Computed values

[r²SCAN+rVV10] CsLaTe4 (P4/nbm), (310) surface: surface energy = 0.5 J/m2
[r²SCAN] TlRh3O6 (P-1): calculated band gap = 0.0 eV
[r²SCAN] Mo2N3 (P63/mcm): formation energy = -0.4 eV/atom
[a search for hops corrected in HSE06 (with a learned potential, which alone relaxed some or all structures)] rhombohedral BiGaO₃ (R3c), ion: Cu, by: interstitial, directions: 1 (remark: here with no correction for the supercell's size): migration barrier for interstitial Cu along the easiest path, by HSE06 = 0.87 eV
[r²SCAN] orthorhombic Hf₃Co₂CuInSb₂ (Imm2), (112) surface plane, without spin polarization (remark: may be polar): surface energy = 2.0 J/m2
[HSE06] Ca3Fe2Te2O12 (I41/acd): calculated band gap = 3.9 eV
[r²SCAN+rVV10] orthorhombic Pr₂Os₃ (Immm), (001) surface plane: surface energy = 1.1 J/m2
[HSE06] orthorhombic SrCuScS₃ (Cmcm): calculated band gap = 1.9 eV [measured: band gap = 2.24 eV (powder, diffuse reflectance)]
[DD-r²SCANH with spin-orbit coupling] monoclinic ZnGaBr₃ (P2₁/c): calculated band gap = 5.1 eV
[r²SCAN] trigonal Co₈Ir₁₅Zn₉ (P3m1): largest atomic moment = 2.14 μB, size of the spin polarisation at Fermi level = 24 %, lead of parallel spins over the best other order = 7 meV per magnetic atom
[r²SCAN+rVV10] rhombohedral HgMo₂Te₄ (R3̄m): density = 8.10 g/cm³, energy above competing phases = 15 meV/atom, cohesive energy = 3.47 eV/atom
[HSE06] GdAgHg6Cd4Te4Se8 (P1): calculated band gap = 0.8 eV